Computed values

According to r²SCAN+rVV10, RbGaSe3 in C2/m has a volume of 31 A^3/atom. According to r2SCAN, PbTa7O19 in C2 has a calculated E_gap of 1.3 eV. According to r2SCAN, Pt3CuSn4 in P-3m1 has a density of 11.73 g/cm3, a signed distance to the hull of all other phases (positive above) of 15 meV per atom, an energy of cohesion of 4.70 eV per atom and an electronic density of states at the Fermi level N(EF) of 0.39 per eV per atom. At the r2SCAN level, RbY4Ge5 in Cmcm shows a volume of 27 A^3/atom. At the r2SCAN level, La12Nb4O27Se in P1 shows a shear modulus of elasticity of 54 GPa and a Young's modulus E of 137 GPa. According to optB86b-vdW, BSCl in P321 has a barrier height for layer gliding of 0.10 meV/Å² and an interlayer slip barrier (harder-to-shear interface if there are two) of 0.15 meV/Å². According to r²SCAN, from the Fermi surface, Ta3Mo2Ni4 in I4/mmm has a mean plasma energy ħω_p of 3.80 eV. At the r²SCAN+rVV10 level, CsTi2Nb4Sb6 in C2/m shows a volume of 26 A^3/atom. According to HSE06, Ho3Th2Pa3O16 in Im-3m has a density of 10.04 g/cm3 and a signed distance to the hull of all other phases (positive above) of 27 meV per atom. At the r2SCAN level, Ge5Te2S8 in P-4 shows a formation energy of -0.3 eV per atom. According to r2SCAN, TbY3Au2As4 in P63/mmc (remark: 4f moments left out) has a magnetic moment per atom of 0.0 μ_B/atom. At the r2SCAN level, beta-Lu2Si2O7 shows a volume of 13 A^3/atom. Measurements on it find a volume of 12.51 Å³/atom (293 K, diffraction). According to r2SCAN, the (1 0 0) facet of Ti2Co2AlSi in P21/m has an E_surf of 2.0 J m-2. At the RPBE level, TaAlSi in Fdd2 shows a RPBE adsorption energy of H of -0.52 eV. At the r2SCAN level, monoclinic LaTaO4 in P21/c shows a calculated E_gap of 4.0 eV. According to r²SCAN+rVV10, Cs2Al4Sb3Te2I in P-4m2 has a volume of 34 A^3/atom. At the r2SCAN level, Li3InV2O8 in C2/m shows a K0 of 81 GPa. According to QSGW with the vertex, CsLi2ScO3 in Ama2 has a fundamental gap from vertex-corrected quasiparticle self-consistent GW of 6.79 eV and a smallest direct gap in vertex-corrected quasiparticle self-consistent GW of 6.79 eV. According to r²SCAN+rVV10, RhCuCd2Sb2 in I-42d has a calculated E_gap of 0.0 eV. According to HSE06, TiRuTe in F-43m has a calculated E_gap of 1.7 eV. According to r2SCAN, Ca4MgTe3Se2 in C2/m has a magnetic moment per atom of 0.0 μ_B/atom. According to G₀W₀@r²SCAN, Zn2SiO4-IV has a calculated difference between the direct and fundamental G0W0 band gaps without excitonic effects of 0.00 eV. At the the study of doping limits (r²SCAN, against HSE06's band edges) level, spinel MgIn2O4 in Fd-3m shows an E_pin(p-type) − E_VBM of 2.01 eV and an n-type doping limit below the CBM of -0.26 eV. According to r2SCAN, NaSc4N3 in R-3m has a density of 3.26 g/cm3, a signed distance to the hull of all other phases (positive above) of 84 meV per atom, an energy of cohesion of 5.51 eV per atom and an electronic density of states at the Fermi level N(EF) of 0.25 per eV per atom.